Calculated properties

compound	space group	system	lab value	method	result
ordered In₀.₅Ga₀.₅N	P-4m2, #115	-0.5% biaxial strain in the (001) plane	-	PET-OMAD-S (machine-learned potential)	atomic volume 13.3 Å^3/atom
V3Co	Pm-3n	-	-	DFT (PBEsol)	atomic volume 12.1 Å^3/atom
rutile GeO2	P42/mnm	+0.5% biaxial strain in the (001) plane	unstrained GeO2 (rutile, P42/mnm): band gap 4.68 eV	HSE06 hybrid DFT	computed band gap 3.13 eV
ordered WS₁.₂₅Se₀.₇₅	Cm, #8	+3% biaxial strain in the (100) plane	-	PBE+D3(BJ)	atomic volume 19.2 Å^3/atom
YSc₄N₅	R-3m, #166	-	-	DFT (PBE)	atomic volume 12.2 Å^3/atom
half-Heusler HfNiPb	-	-	-	DFT (PBEsol)	density 12.86 g/cm^3; mean NN distance 2.651 Å; lattice parameter along the a axis 6.123 Å; mean bond length between the Pb site and its 4 nearest neighbours 2.651 Å
K2PbSnICl5	Pmmm	-	-	PET-MAD-S 1.6+D3(BJ) (machine-learned potential)	frequency of the lowest Γ-point optical mode (negative values denote imaginary frequencies) -112.7 cm^-1
HfMoO₅	C2, #5	at 8 GPa	-	DFT (PBEsol)	atomic volume 11.4 Å^3/atom
InGa2Sb3	P3m1	-	-	DFT (PBEsol)	density 5.626 g/cm^3; mean NN distance 2.671 Å; lattice parameter along the a axis 4.414 Å; lattice parameter c 10.84 Å; mean bond length between the Sb site and its 4 nearest neighbours 2.707 Å
4H-silicon carbide	-	+1.2% biaxial strain in the (0001) plane	unstrained SiC (4H, P63mc): a = 3.08 Å (may contain about 1 at% Al, X-ray diffraction), density 3.2 g/cm³	DFT (PBE)	lattice parameter along the a axis 3.131 Å; lattice parameter c 10.11 Å; density 3.104 g/cm^3; mean NN distance 1.904 Å; shortest Si–X distance (X in the first shell) 1.901 Å; distance from silicon to the furthest atom in its first coordination sphere 1.913 Å
InGaO₃	Cm, #8	+0.8% uniaxial strain along [001]	unstrained InGaO3 (P63/mmc): volume 11.42 Å³/atom (diffraction)	r2SCAN meta-GGA	atomic volume 11.9 Å^3/atom
TaNbVN₃	P3m1, #156	at 2 GPa	-	DFT (PBEsol)	ΔV/V -0.570 %